First-principles data

r²SCAN gives NiRu (P4/mmm) (remark: without LO-TO splitting) a highest zone-center phonon of 236 cm⁻¹.
SevenNet-l3i5 (machine-learned potential) predicts that CsRbHfCl6 (F-43m) (remark: without LO-TO splitting) has a highest zone-center phonon of 317 cm⁻¹.
PET-MAD-S 1.6 (machine-learned potential) predicts that perite (PbBiO2Cl) (remark: without LO-TO splitting) has a highest zone-center phonon of 519 cm⁻¹.
rev-vdW-DF2 predicts that a 2D sheet of ordered W0.5Mo0.5Te2 (remark: without LO-TO splitting) has a highest zone-center phonon of 278 cm⁻¹.
GFN1-xTB (tight binding) predicts that hcp copper (9 GPa) (remark: without LO-TO splitting) has a highest zone-center phonon of 197 cm⁻¹.
In the lab, Si0.5Ge0.5 (diamond-type random alloy, Fd-3m) shows a highest zone-centre phonon of 490 cm⁻¹ (film, 300 K, Raman scattering). PBEsol predicts that zinc blende Si0.5Ge0.5 ([110]–[001] shear strain: +2.25%) (remark: without LO-TO splitting) has a highest zone-center phonon of 410 cm⁻¹.
SevenNet-l3i5 (machine-learned potential) predicts that Al4HfC4 (P-3m1) (remark: without LO-TO splitting) has a highest zone-center phonon of 822 cm⁻¹.
r²SCAN predicts that Sc2InN3 (P4/mmm) (remark: without LO-TO splitting) has a highest zone-center phonon of 638 cm⁻¹.